Formula & Symmetry & Case & measured & Functional & Remark & Result \\
\hline
Hf2Zr2C3O & R-3m & at 5 GPa & - & r2SCAN meta-GGA & - & density of states within about 0.2 eV of the Fermi level 0.283 states/eV per atom \\
MgSn2PbTe4 & P2/m & on the lattice of MgSn2CdTe4 & - & DFT (PBEsol) & - & shear modulus (Hill average) 28.10 GPa; Young's modulus (Hill average) 72.78 GPa; Poisson's ratio (Hill average) 0.295; longitudinal speed of sound in a polycrystal 3.708 km/s; transverse speed of sound in a polycrystal 2.000 km/s; elastic Debye temperature 216.5 K \\
RuIr4Ni & #38 & - & - & DFT (PBEsol) & - & volume 13.5 Å³ per atom \\
monoclinic W18O49 & - & biaxially strained by +1.5% in the (001) plane & unstrained W18O49 (P2/m): volume = 13.16 Å³/atom (diffraction) & PET-MAD-S 1.6 (machine-learned potential) & - & volume 13.4 Å³ per atom \\
TaNb2CrN4 & #160 & - & - & r2SCAN meta-GGA & - & density of states within about 0.2 eV of the Fermi level 0.406 states/eV per atom; spin polarisation near the Fermi level 8.42 %; largest spin moment on one atom 2.729 μB \\
MgTiN2 & #141 & - & - & DFT (PBEsol) & - & volume 9.6 Å³ per atom \\
MgPbSnTe3 & #156 & - & - & DFT (PBEsol) & doubtful: the gap is so narrow that the bands may be crossed or inverted & calculated band gap 0.03 eV \\
PbMg7S6Se2 & #156 & - & - & DFT-LDA & - & calculated smallest direct gap 1.774 eV \\
BaCdPt & #129 & - & - & r2SCAN meta-GGA & - & formation energy -0.66 eV per atom \\
IrPt5 & #12 & 4 GPa & - & HSE12 & - & calculated band gap 0.00 eV \\
Pb3O4 & #55 & - & - & HSE12s & - & electron effective mass 0.47 electron masses \\
CaCoGe & #129 & - & - & HSE06 hybrid DFT & - & calculated band gap 0.00 eV \\
BaSi7P10 & #1 & biaxially strained by -1.6% in the (001) plane & - & LMBJ & - & calculated band gap 1.10 eV \\
Hf3Ta3Si4 & #38 & under uniaxial strain of -2% in the [100] direction & - & PET-OMAD-S (machine-learned potential) & - & volume 16.3 Å³ per atom \\
TiGeSe & P4/nmm & +0.5% uniaxial strain along [100] & - & r2SCAN meta-GGA & - & volume 17.1 Å³ per atom \\
YGa3N4 & #25 & - & - & PET-OMat-S (machine-learned potential) & - & bulk modulus 140 GPa \\
Pt5Ni2 & #139 & under uniaxial strain of +1.5% in the [110] direction & - & HSE06 hybrid DFT & doubtful: the cells may be in different spin or electronic states, so their differences needn't come from the stated change & magnetic moment 0.57 μB per atom \\
urea phase IV (CH4N2O) & - & 2 GPa & - & r2SCAN+D3(BJ) & - & electron effective mass 1.62 electron masses \\
PtAg2Sn4 & #12 & - & - & HSE06 hybrid DFT & - & density of states within about 0.2 eV of the Fermi level 0.256 states/eV per atom; shear modulus (Hill average) 30.46 GPa; Young's modulus (Hill average) 80.69 GPa; Poisson's ratio (Hill average) 0.324; longitudinal speed of sound in a polycrystal 3.542 km/s; transverse speed of sound in a polycrystal 1.806 km/s \\
KCu2PSe4 & #23 & - & - & DFT (PBEsol) & - & volume 24.0 Å³ per atom \\
Mg2Sc2Pd3Pt9 & Fmm2 & - & - & DFT (PBEsol) & - & formation energy -0.78 eV per atom \\
ScZn3AlO6 & #160 & - & - & SCAN & - & hole mass (harmonic mean over directions) 1.170 m_e \\
Y2NiAl4Ge2 & #139 & - & - & PET-OMat-S (machine-learned potential) & - & volume 18.6 Å³ per atom \\
In3Se2S & #156 & - & - & DFT-LDA & - & calculated smallest direct gap 0.290 eV \\